Experiment gives TiAu (Pmma) an ordered moment of 0.15 μB (for Ti, at 2 K, by neutron diffraction, on a polycrystal). When B19 TiAu (Pmma) (+1.5% biaxial strain in the (001) plane, other dimensions held) is calculated with MS-PBEl, the density of states N(E) averaged over approximately E_F ± 0.2 eV is 0.803 states/eV per atom, the average Fermi velocity is 3.474 10⁵ m/s, the spin polarization near E_F is 11.76 %, the largest local magnetic moment (spin contribution) is 0.874 Bohr magnetons, the strain-induced change in total energy is 6.248 meV/atom and the mean in-plane stress σ_∥ (positive = tensile) is 4.291 GPa.

When ZrHfZn4 (F-43m) is calculated with WC, the density of states N(E) averaged over approximately E_F ± 0.2 eV is 1.211 states/eV per atom.